DFT results

GFN1-xTB (tight binding) gives GeSi2N4 in Pm (-1% biaxial strain in the (100) plane) a volume of 11.7 Å³ per atom. PET-MAD-S 1.6 (machine-learned potential) predicts that CsCl-type MgTl (+1.5% biaxial strain in the (001) plane) has a volume of 24.1 Å³ per atom. When unstrained MgTl (Pm-3m) is measured, the volume is 23.88 Å³/atom (diffraction). PET-OMat-S (machine-learned potential) gives T′-La2CuO4 in I4/mmm a volume of 14.6 Å³ per atom. As measured, La2CuO4 (Cmce) has a volume of 13.58 Å³/atom (diffraction). LDA predicts that violarite (FeNi2S4) in Fd-3m has a volume of 13.7 Å³ per atom. In experiments on FeNi2S4 (Fd-3m), the volume is 15.14 Å³/atom (diffraction). PET-OMat-S (machine-learned potential) gives Y4AgHg2In in R-3m a volume of 25.7 Å³ per atom. PBEsol gives Mg4CdZnAs4 in Pm (-1% biaxial strain in the (100) plane) a volume of 20.3 Å³ per atom. PBEsol predicts that CaSnF4 in R-3m has a volume of 14.7 Å³ per atom. SevenNet-0 (machine-learned potential) predicts that Zr2CO in P63/mmc has a volume of 12.8 Å³ per atom. Stillinger-Weber (force field) predicts that HgZn3S4 in P3m1 (+2% biaxial strain in the (10-10) plane) has a volume of 21.4 Å³ per atom. MACE-MPA-0 (machine-learned potential) predicts that Ba2LaCu2BiO7 in Pmm2 has a volume of 15.7 Å³ per atom. PBE+U predicts that Mn3SbO4F3 in R3 has a volume of 22.5 Å³ per atom. PET-MAD-S 1.6 (machine-learned potential) predicts that AuCuSn2 in P-3m1 (-3% uniaxial strain along [1-100]) has a volume of 20.5 Å³ per atom. PBEsol predicts that TiMoN in I-4m2 (+1% uniaxial strain along [001]) has a volume of 11.8 Å³ per atom. PBE gives Ga5PAs4 in R3m (+1% biaxial strain in the (0001) plane) a volume of 23.5 Å³ per atom. PET-MAD-S 1.6 (machine-learned potential) gives Cs2HgO2 in I4/mmm (-2% biaxial strain in the (001) plane) a volume of 27.8 Å³ per atom. In experiments on unstrained Cs2HgO2 (I4/mmm), the volume is 27.46 Å³/atom (diffraction). PBEsol gives ZrO2 in P42/nmc a volume of 11.1 Å³ per atom. Experiment gives it a volume of 11.13 Å³/atom (diffraction).